Calculated properties

CCCCC* → CCC* + C2* on Ru(0001) by harmonic transition-state theory on RPBE//rev-vdW-DF2 (remark: the barrier may be too low, as DFT didn't follow the whole path) → log10 of the forward rate constant in s⁻¹ at 200 °C 0.2, log10 of the forward rate constant in s⁻¹ at 300 °C 2.4, log10 of the forward rate constant in s⁻¹ at 400 °C 3.9, log10 of the reverse reaction rate per site in s⁻¹ at unit coverages and 300 °C 1.3
SnCl4 + SiH2Cl2 → SnHCl3 + SiHCl3 (gas-phase ligand exchange) by transition-state theory with Eckart tunneling on r2SCAN-D4//ωB97X-D3(BJ) (remark: not checked against measurements) → log10 of the bimolecular rate constant in cm³/(molecule·s) at 100 °C (high-pressure limit) -31.2, log10 of the bimolecular rate constant in cm³/(molecule·s) at 200 °C (high-pressure limit) -27.7, log10 of the bimolecular rate constant in cm³/(molecule·s) at 300 °C (high-pressure limit) -25.5, log10 of the bimolecular rate constant in cm³/(molecule·s) at 400 °C (high-pressure limit) -23.9
amorphous InGaZnO4, O atom (bonded to 4 In; 3.36 Å from the defect) at interstitial H (charge -1; as a hydroxyl; nearest metals Zn at 2.3 Å, In at 2.4 Å, Zn at 2.4 Å, Zn at 2.5 Å and Zn at 2.8 Å) by LAK on r2SCAN geometries (remark: such values missed their lab check; a learned potential made the glass; it may ionize in a larger cell; metals trap two of the electrons, and in HSE06 such forms are almost never as stable as charge +1; includes a lasting rearrangement of the glass) → NQCC C_Q for ¹⁷O 2.08 MHz
amorphous SiO2 with 4.1 OH/nm², reaction O-H* + Mo(cht)(CO)3 → O-Mo(CO)3(cht·H)* (Mo(cht)(CO)3 = tricarbonyl(cycloheptatriene)molybdenum) at a full inhibitor layer of (dimethylamino)trimethylsilane (bound by SiMe3(NMe2) + H* → SiC3H9* + C2H7N; 2.8 per nm²), less one molecule per cell,, 1.45 nm² cell by r2SCAN+rVV10 (remark: not checked against measurements; one patch of a glass that a learned potential made; the slab has a lower form) → energy of the adsorbed products relative to the separated reactants -0.28 eV
clean (111) surface of Cu2O, reaction Cu* + WF6(g) → [1 W in Cu's place, with 5 F adsorbed]* + CuF(g) at a top Cu atom (originally bonded to 1 O), 1.24 nm² cell by rev-vdW-DF2//r2SCAN+rVV10 (remark: not checked against measurements; another spin state is close in energy; its electronic state is in doubt; the new atom lies far from the old one's site) → ΔE_conv 1.46 eV
anatase-phase TiO2 in which 1 Sc and 1 Sb replace Ti atoms in a cell of 8 formula units, lowest arrangement found, stress-free, space group Cm by r2SCAN+rVV10 (remark: not checked against measurements) → fractional contribution of oxygen to the valence band edge 0.98, fractional contribution of titanium to the conduction band edge 0.98
amorphous SrTiO3, reaction Ti-O + H2O → Ti-OH + H-O of one molecule with one Ti-O bond, at one 1.96 Å bond picked for a low product, with the attacked Ti bonded to 5 O, and the leaving O to 2 Ti and 1 Sr at angles of 103° and 121° to the bond, before the molecule comes by r2SCAN+rVV10 (remark: a learned potential made the glass) → attacked-Ti Bader charge 2.22 e, Bader effective charge of the departing O atom -1.25 e
NiSn3Sr [I4mm], r2SCAN structure by HSE06 + Boltzmann transport with a constant mean free path (remark: not checked against measurements) → Δρ_⊥/ρ_0 (orbital, averaged over three axes, Bλ = 100 T·nm) 2.3 %, Δρ_⊥/ρ_0 (orbital, averaged over three axes, Bλ = 1000 T·nm) 50 %, longitudinal orbital magnetoresistance Δρ/ρ at Bℓ = 100 T nm, averaged over three axes 1.5 %, longitudinal orbital magnetoresistance Δρ/ρ at Bℓ = 1000 T nm, averaged over three axes 23 %
CH2CHCHCH2* → CH2CHCCH2* + H* on Rh(211) by rev-vdW-DF2 (remark: this method missed its lab check) → energy barrier for the surface reaction from the adsorbed initial state 0.96 eV, E_a,app (from the gas-phase reactant) -1.93 eV
dissociative electron attachment to gas-phase ReO2Cl yielding ReO2⁻ + Cl by r2SCAN-D4//ωB97X-D3(BJ) (remark: not checked against measurements) → reaction threshold energy from thermochemistry at 0 K 2.52 eV
wurtzite Al0.83Sc0.17N with O on 6.25% of the anion sites and compensating vacancies on 2.08% of the cation sites, stress-free, one quasi-random Al39Sc8N45O3 cell by r2SCAN+rVV10 (remark: not checked against measurements) → lattice parameter a 3.182 Å, lattice constant c 4.977 Å
clean Ge(001)-2×1 with −1.5% in-plane biaxial strain, reaction SiH2Cl2(g) → SiHCl2* + H* (dissociative adsorption) at the two atoms of one dimer (bare Ge and bare Ge), 2.48 nm² cell by RPBE//r2SCAN+rVV10 (remark: not checked against measurements) → adsorption energy before reaction (negative if bound) 0.24 eV, energy of the product relative to the separated reactants -0.79 eV
cyclo[CH(CH2CH3)CH2CH2CH2CH2](a) → cyclo[C(CH2CH3)CH2CH2CH2CH2](a) + H(a) step on a CoSi2(111) slab with Si termination by optB88-vdW//rev-vdW-DF2 (remark: the same calculation in rev-vdW-DF2 missed its lab check) → energy barrier for the surface reaction from the adsorbed initial state 1.34 eV, E_a,app (from the gas-phase reactant) 0.67 eV
perovskite polymorph of BaSnO3, (111) film at -2% biaxial strain, space group C2/c by PBEsol (remark: not checked against measurements; its symmetry isn't settled) → lowest zone-centre optical mode frequency (20-atom cell, LO–TO splitting neglected) 27 cm-1, frequency of the highest zone-center optical mode (20 atoms per cell, no LO/TO splitting) 764 cm-1
β-Si3N4(0001) slab terminated by 6.0 NH2 and 6.0 NH per square nanometer of surface, Hf atom (in C3H12HfN3; bonded to 3 N, and to 2 N of the surface) of the adsorbed product of the step N-Hf(NH2)(NEtMe)2* + NH3 → N-Hf(NH2)2(NEtMe)* + HNEtMe (earlier: Hf(NEtMe)4 binds at N-H and loses NEtMe as HNEtMe, then NH3 replaces the grafted group's NEtMe with NH2, releasing HNEtMe), coverage 0.67 per nm² by r2SCAN ΔSCF on r2SCAN+rVV10 geometries (remark: not checked against measurements; the product may have lower forms; less sure for a transition metal in a compound) → Hf 4f7/2 core-level shift (CLS) referenced to Hf coordinated by 4 N in the free Hf(NEtMe)4 molecule -0.75 eV, initial-state part of the Hf 4f7/2 shift (relative to Hf bonded to 4 N in gaseous Hf(NEtMe)4) -0.15 eV, final-state (screening) part of the Hf 4f7/2 shift (relative to Hf bonded to 4 N in gaseous Hf(NEtMe)4) -0.60 eV
chd adsorbed on Mo/N-terminated β-Mo2N(001), chd: 1,3-cyclohexadiene by r2SCAN+rVV10//rev-vdW-DF2 (remark: the same calculation in rev-vdW-DF2 missed its lab check on binding energies) → Gibbs adsorption energy within the harmonic approximation at 200 °C and 10 Pa -1.65 eV, Gibbs adsorption energy within the harmonic approximation at 300 °C and 10 Pa -1.36 eV, Gibbs adsorption energy within the harmonic approximation at 400 °C and 10 Pa -1.07 eV
gas-phase dissociation IrCp(PMe3) → Ir(PMe3) + Cp by r2SCAN-D4//ωB97X-D3(BJ) (remark: not checked against measurements) → BDE at 0 K 3.15 eV
pristine α-Al2O3(0001), etch step *AlCl + HCl(g) → *AlCl-Cl + H (on 1 O) (HCl splitting its H-Cl bond; once the site has reacted with 1 HCl), 1.37 nm² cell by transition-state theory on HSE06-D3(BJ)//r2SCAN+rVV10 (remark: not checked against measurements; a barrierless path may exist) → base-10 logarithm of the forward rate per unoccupied site in s⁻¹, from the gas at 1 Torr, 250 °C 3.2, base-10 logarithm of the forward rate per unoccupied site in s⁻¹, from the gas at 1 Torr, 600 °C 2.8, log10 of the rate constant (s⁻¹) from the adsorbed state at 25 °C -1.0, log10 of the rate constant (s⁻¹) from the adsorbed state at 250 °C 4.7, log10 of the rate constant (s⁻¹) from the adsorbed state at 600 °C 7.7
hydrogen interstitial near the interface between monoclinic HfO2(001) and amorphous SiO2, 4.7 Å into the monoclinic HfO2 from interface 1, bonded to 1 O at charge +1, bonded to 3 Hf at charge -1 by HSE06 (remark: one site in one model; a metastable level; the H stays a proton, with its electrons on the stack's own atoms; this method missed its lab check) → optical level for charge 0 to +1, above the valence-band maximum of monoclinic HfO2 4.20 eV, E_relax after vertical transition (0 → +1) 1.13 eV, mass-weighted atomic displacement on charge capture or emission, ΔQ (+1/0) 3.1 amu^½ Å
CsCl-type MgY by RPBE → lattice parameter a 3.847 Å [expt.: a = 3.797 Å (diffraction)]
loss of one H atom from adsorbed CH2NH2 to the Ni/Si-terminated NiSi(111) surface, leaving CH2NH* and H* by rev-vdW-DF2 → d_TS(N-H), breaking bond 1.46 Å, magnitude of the imaginary vibrational wavenumber at the saddle point, slab kept rigid 1217 cm-1, q_ads(TS), net Bader charge -1.21 e, ZPVE correction to the forward barrier height -0.19 eV
the reaction AlI3* → AlI2* + I* on Al-terminated Al3Ta(110) by harmonic transition-state theory on rev-vdW-DF2 (remark: this method missed its lab check on barriers) → log10 of the forward rate constant in s⁻¹ at 200 °C 8.7, log10 of the forward rate constant in s⁻¹ at 300 °C 9.4, log10 of the forward rate constant in s⁻¹ at 400 °C 9.8, log10 of the reverse reaction rate per site in s⁻¹ at unit coverages and 300 °C 11.4, common logarithm of the reaction probability per molecule striking the surface from the gas at 300 °C 0.0
antipolar orthorhombic (Pbca) HfO2 with Ti on 6.25% of the cation sites, clamped to the polar phase's (111) plane at -3% biaxial strain, in its own lowest orientation, one quasi-random Hf30Ti2O64 cell by PBEsol (remark: not checked against measurements) → theoretical VBM–CBM gap (counting any defect levels) 3.17 eV
gas-phase ion-pair dissociation e⁻ + SbHF2 → SbHF⁺ + F⁻ + e⁻ by PBE0-D3(BJ)//ωB97X-D3(BJ) (remark: not checked against measurements) → reaction threshold energy from thermochemistry at 0 K 10.02 eV
appearance of H⁺ from gaseous RuH(CO) under electron impact (co-products: Ru(CO) + 2 e⁻) by CCSD(T)//ωB97X-D3(BJ) (remark: not checked against measurements) → reaction threshold energy from thermochemistry at 0 K 16.48 eV
monoclinic HfO2 [P21/c], W at an interstitial site, charge +1, spin 1/2, about C1 symmetry, nucleus: Hf with 7 O at 2.04 to 2.26 Å, 4.94 Å from the atom with the most spin by HSE06 → site spin magnetisation (Voronoi-cell integration) 0.007 electrons, integrated p spin density inside the atomic PAW sphere 0.001 electrons, d-orbital spin population in the atom's PAW sphere 0.006 electrons
clean Si(001)-(2×1) surface, band of the rock of AsH2 bonded to Si (one mode per cell) at the reacting site after the step AsH3(g) → AsH2* + H* (at neighbouring atoms of two dimers in one row (bare Si and bare Ge)), 2.4 nm² cell by PBEsol (remark: the product may have lower forms) → harmonic frequency 600 cm-1
Ti(NH)Br adsorbed on TiN(100) exposing both N and Ti atoms by rev-vdW-DF2 (remark: this method missed its lab check) → E_form using solid Ti and HBr, NH3 and H2 gases as references -2.50 eV
gas-phase dissociation Ta(NtBu)(NEt2)2⁺ (rearranged) → Ta(NEt2)2⁺ (rearranged) + NtBu by ωB97M-V//ωB97X-D3(BJ) (remark: not checked against measurements; a ground state's spin is unsure; spin-contaminated) → 0 K dissociation energy 5.72 eV
ordered Hf0.5Zr0.5O2 [Pc], defect pair of a C-for-O substitution and a C-for-O substitution, polar orthorhombic phase, Hf and Zr in alternate (001) planes, charge +2, on the O site with 2 Hf at 2.04 to 2.13 Å and 1 Zr at 2.17 Å and the O site with 2 Hf at 2.04 to 2.14 Å and 1 Zr at 2.17 Å, atom: C with 1 C at 1.25 Å, 2 Hf at 2.31 to 2.39 Å and 1 Zr at 2.60 Å, part of the defect by HSE06 ΔSCF on r2SCAN geometries (remark: such values missed their lab check) → ΔE_B(C 1s) relative to C_O (q = -2) 4.88 eV
hydroxylated m-ZrO2(-111) with 4.5 × 10¹⁴ bridging OH/cm², reaction Mo(CO)6 → MoC6O6* (in which its C bonds to the surface's O), 1.33 nm² cell, gas at 10 Pa by transition-state theory on ωB97M-V//r2SCAN+rVV10 (remark: r2SCAN+rVV10 missed its lab check on sticking probabilities; with estimated vibrations) → log10(k/s⁻¹) from the adsorbed state at 250 °C 2.8
isolated scandium adatom on an unsupported 2H-WS2 monolayer by r2SCAN+rVV10 (remark: not checked against measurements) → binding energy of the free neutral atom to the sheet (positive if bound) 1.89 eV